Simulation summary

EAM (force field) run on NiCu7 (space group C2/m) finished: bulk elastic modulus = 146 GPa
PBE run on Y2MnFeO6 (space group Fm-3m) finished: magnetic moment = 0.70 μ_B/atom
PBE run on AuInSeTe (space group R3m), +0.8% strain applied along the [0001] axis finished: mean density of states in a window of roughly ±0.2 eV centred on E_F = 0.232 states/eV per atom, average v_F = 4.256 10⁵ m/s
PBE+D3(BJ) run on HfO2 (space group P-3m1) finished: volume = 13.9 Å3/atom [observed: HfO2 (P21/c): volume = 11.53 Å³/atom (diffraction)]
PET-OMat-S (machine-learned potential) run on CoCu (space group Pmmn) finished: bulk elastic modulus = 166 GPa
GFN1-xTB (tight binding) run on TiSi6C7 (space group R3m), +1.5% biaxial (0001) strain at constant perpendicular cell length finished: calculated band-gap energy = 0.48 eV
WC run on Cu5FBr4 (space group I4/mmm), at 6 GPa finished: calculated band-gap energy = 0.00 eV
vdW-DF-cx run on GaAlN2 (space group P3m1), P3m1 ordering, 50% unlike pairs (remark: doubtful: it includes the strain energy of another functional's geometry) finished: E_rel (reference: P3m1 ordering, 25% unlike pairs) = 1.590 meV per atom
PBEsol run on SnSi3O8 (space group Immm), -1.5% biaxial strain in the (010) plane finished: calculated smallest direct gap = 3.891 eV
optB86b-vdW run on Re3SnC (space group Pm-3m) finished: mean density of states in a window of roughly ±0.2 eV centred on E_F = 1.064 states/eV per atom
PBE run on DySm2Co2P2 (space group Pbcm) finished: unit-cell parameter a = 5.592 Å, unit cell dimension b = 7.536 Å, cell parameter along the c axis = 12.33 Å
HSE06@PBE run on WMoS2Se2 (space group P-6m2), -1% strain applied along the [1-100] axis finished: calculated band-gap energy = 1.27 eV [observed: WMoS2Se2 (alloy, P63/mmc): optical gap = 1.74 eV (nanostructure, UV-Vis absorbance)]